Calculated properties

r²SCAN predicts that Rh12GaB6 (space group Im-3) has a cell volume per atom of 11.5 Å3/atom.
r²SCAN predicts that V3CrGa2N2 (space group P3m1) has a cell volume per atom of 11.7 Å3/atom.
r²SCAN+U predicts that Cu3Mn3Te2O16 (space group Cm) has a cell volume per atom of 11.1 Å3/atom.
r²SCAN+rVV10 gives GaHCl2 (space group C2/c) a cell volume per atom of 21.7 Å3/atom. Experiment gives it a volume of 22.85 Å³/atom (143 K, diffraction).
r²SCAN+rVV10 gives scheelite-type NH4ReO4 a cell volume per atom of 10.8 Å3/atom. Experimentally, NH4ReO4 (I41/a) has a volume of 11.17 Å³/atom (60 K, diffraction).
r²SCAN+rVV10 predicts that NaZn2AlSe4 (space group I-42m) has a cell volume per atom of 24.2 Å3/atom.
r²SCAN+rVV10 gives C16H20N10O4S2Zn (space group P-1) a cell volume per atom of 10.0 Å3/atom.
r²SCAN+U predicts that Cs2CeCl5 (space group Pnma) has a cell volume per atom of 34.1 Å3/atom.
r²SCAN+rVV10 gives C8H17N5O5Zn (space group C2) a cell volume per atom of 8.3 Å3/atom.
r²SCAN+rVV10 gives InIBr (space group C2) a cell volume per atom of 39.9 Å3/atom.
r²SCAN gives Y2Mo3O12 (space group P-42_1m) a cell volume per atom of 16.9 Å3/atom. Experiment gives it a volume of 16.54 Å³/atom (293 K, diffraction).
r²SCAN gives Mg2Ag4Zn5 (space group Fmmm) a cell volume per atom of 18.0 Å3/atom.
r²SCAN predicts that Hf2AlB2 (space group Cmmm) has a cell volume per atom of 13.1 Å3/atom.
r²SCAN gives Ca2CrH6 (space group Fm-3m) a cell volume per atom of 10.3 Å3/atom.
r²SCAN predicts that CsPb(CO3)2 (space group C2/c) has a cell volume per atom of 16.2 Å3/atom.
r²SCAN+rVV10 gives CsSbCl4F2 (space group P4_2/m) a cell volume per atom of 32.4 Å3/atom.
r²SCAN+U gives Ba2AmMoO6 (space group C2/m) a cell volume per atom of 15.4 Å3/atom.
r²SCAN predicts that MgZr2Se4 (space group P2/m) has a cell volume per atom of 22.9 Å3/atom.
r²SCAN gives Hf2PdAu3 (space group P4mm) a cell volume per atom of 17.9 Å3/atom.
r²SCAN+rVV10 predicts that BaTcO4Br (space group C2/m) has a cell volume per atom of 23.1 Å3/atom.
r²SCAN predicts that Pd12PtAu3 (space group P4/mmm) has a cell volume per atom of 15.4 Å3/atom.
r²SCAN gives ZrAuSn2 (space group P4/nmm) a cell volume per atom of 21.5 Å3/atom.
r²SCAN+rVV10 predicts that TlTcH2Cl8 (space group C2/m) has a cell volume per atom of 23.4 Å3/atom.
r²SCAN predicts that Ca2Ni5C3 (space group P4/mbm) has a cell volume per atom of 12.9 Å3/atom.
r²SCAN predicts that LaRuPdSi2 (space group I-4m2) has a cell volume per atom of 17.9 Å3/atom.
r²SCAN predicts that SrMg4Au (space group Pmma) has a cell volume per atom of 25.6 Å3/atom.
r²SCAN predicts that V2WFe (space group Pmma) has a cell volume per atom of 13.5 Å3/atom.
r²SCAN predicts that BaPdPb2Sn (space group I4mm) has a cell volume per atom of 29.1 Å3/atom.
r²SCAN predicts that LaZn12 (space group I4/mmm) has a cell volume per atom of 15.7 Å3/atom.
r²SCAN gives CuAuNb2S4 (space group P-3m1) a cell volume per atom of 18.4 Å3/atom.
r²SCAN gives SrTi(AsO4)2 (space group P-3) a cell volume per atom of 13.5 Å3/atom.
r²SCAN gives SmOs2Si2 (space group I4/mmm) a cell volume per atom of 17.1 Å3/atom.